Within PBEsol, PbHg₃SSe₃ in #156 (-3% biaxial strain parallel to (0001)) is found to have an E_strain of 12.29 meV atom⁻¹ and a mean biaxial stress (tension positive) of -2.199 GPa.
Experiment gives Fe3Pt (Pm-3m) an ordered moment of 2.7 μB (for Fe). L12 Fe3Pt in Pm-3m (spins parallel) was studied in WC, where its N(E) within ~0.2 eV of E_F equals 1.105 states/eV per atom, its mean magnitude of the group velocity on the Fermi surface equals 3.187 10⁵ m/s, its spin polarization ratio near the Fermi energy equals -47.82 % and its largest on-site spin moment equals 2.653 Bohr magnetons.